Computed values

Compound  Space group  Case  Functional  Remark  Result  experimental value
YZn  Cmcm  on the lattice of YAl  DFT-HSE06  doubtful: it relaxed to a cell whose proportions differ from the given one's by over 8%  average DOS within approximately ±0.2 eV of the Fermi level 0.890 states/eV per atom; mean Fermi speed 3.452 10⁵ m/s  -
CaGeO<sub>2</sub>S  P4mm, #99  -  MACE-MPA-0 (machine-learned potential)  -  Hill-averaged shear modulus G<sub>H</sub> 56.08 GPa; Hill Young's modulus E<sub>H</sub> 140.0 GPa; C<sub>11</sub> 163.0 GPa; C<sub>12</sub> 69.32 GPa; C<sub>13</sub> 48.92 GPa; C<sub>33</sub> 173.5 GPa  -
Nb3Rh  Pm-3n  -1% uniaxial strain along [110]  PET-OMat-S (machine-learned potential)  -  E<sub>strained</sub> − E<sub>unstrained</sub> 1.146 meV per atom; σ<sub>uniaxial</sub> (tensile > 0) -2.139 GPa  -
TaWNb  Amm2, #38  -  DFT-PBEsol  -  lowest optical phonon frequency at Γ (imaginary shown as negative) 114.7 1/cm; e-ph coupling constant 0.580; mean free path l<sub>e</sub> of conduction electrons at 300 K 6.658 nm  -
ZnIn<sub>2</sub>S<sub>2</sub>Se<sub>2</sub>  C2, #5  -  LAK  -  theoretical energy band gap 2.0 eV  -
Na<sub>2</sub>Li<sub>2</sub>SrP<sub>2</sub>  R-3m, #166  -  PET-MAD-S 1.6 (machine-learned potential)  -  average volume per atom 21 A^3/atom  -
S1 Se1 Te1 Zn3  Cc, monoclinic  -  DFT-r2SCAN  -  density 5.146 g/cm3; mean nearest-neighbor separation 2.411 angstrom; lattice parameter a 7.008 angstrom; length of lattice vector b 12.13 angstrom; lattice parameter c 6.997 angstrom; β (conventional cell) 109.4 deg  -
Sn<sub>2</sub>GeS<sub>2</sub>Se<sub>4</sub>  P3m1, #156  -  vdW-DF3-opt2  -  formation energy -0.3 eV atom⁻¹  -
InBNP  P3m1  -  LAK  -  formation energy -0.3 eV atom⁻¹  -
Au<sub>3</sub>Ag<sub>3</sub>Sn<sub>2</sub>  P-6m2, #187  using the Ni<sub>3</sub>Ag<sub>3</sub>Sn<sub>2</sub> cell parameters  DFT-HSE06  -  theoretical energy band gap 0.0 eV  -
KMgAsCl<sub>6</sub>  P312, #149  -  PBEsol+D3  doubtful  reciprocal of the direction-averaged inverse hole effective mass 7.003 m_e  -
RuRh  P4/mmm, #123  -  RPA@r2SCAN  -  enthalpy of mixing ΔH<sub>mix</sub> with respect to pure Fm-3m rhodium and Fm-3m ruthenium 23.29 meV per atom  -
MgYPd<sub>2</sub>  P4/mmm, #123  -  r2SCAN+rVV10  -  formation energy -0.8 eV atom⁻¹  -
scheelite-type ScVO<sub>4</sub>  I4<sub>1</sub>/a, #88  under biaxial strain of -0.75% in the (001) plane  r2SCAN+rVV10  -  theoretical E<sub>g</sub>^dir 2.784 eV  unstrained ScVO4 (I41/amd): optical gap 3.49 eV (77 K, lowest band of the luminescence excitation spectrum)
V<sub>3</sub>NbC<sub>2</sub>N<sub>2</sub>  Pmm2, #25  -  r2SCAN-L  -  magnetic moment 0.1 Bohr magnetons per atom  -
BaAu  R-3m, #166  -  BEEF-vdW  doubtful  average DOS within approximately ±0.2 eV of the Fermi level 0.597 states/eV per atom; mean Fermi speed 3.815 10⁵ m/s; direction-averaged ω<sub>p</sub> 2.686 eV; intraband plasma frequency ω<sub>p</sub> (E ∥ c) 2.644 eV  -
Cd3HgSe2STe  Cm  -  DFT (LDA)  -  mixing energy relative to Cd<sub>3</sub>HgSe<sub>3</sub>Te and Cd<sub>3</sub>HgS<sub>3</sub>Te in the Cm structure 3.299 meV per atom  -
In<sub>2</sub>C<sub>3</sub>N<sub>6</sub>  R-3c, #167  -  r2SCAN+SOC  -  formation energy -0.1 eV atom⁻¹  -
YZrBi  I4/mmm, #139  -  r2SCAN+SOC  -  average volume per atom 26 A^3/atom  -
Al<sub>5</sub>P<sub>2</sub>AsSb<sub>2</sub>  I-4m2, #119  -  DFT-r2SCAN  -  average volume per atom 24 A^3/atom  -
SiSTe  R-3m  -1.5% biaxial strain in the (0001) plane  optB86b-vdW  -  average volume per atom 22 A^3/atom  -
MnCo<sub>2</sub>Ge  Fm-3m, #225  +1.6% uniaxial deformation along [111], cell otherwise fixed  DFT-HSE06  -  theoretical energy band gap 0.0 eV  unstrained MnCo2Ge (L21 Heusler, Fm-3m): band gap 0 eV (metallic, no gap)
ordered CdS<sub>0.4</sub>Te<sub>0.6</sub>  I-4m2, #119  -  DFT-PBEsol  -  formation energy -0.5 eV atom⁻¹  -
LaScO2  R-3m  -  DFT-PBEsol  -  B<sub>0</sub> 107 GPa  -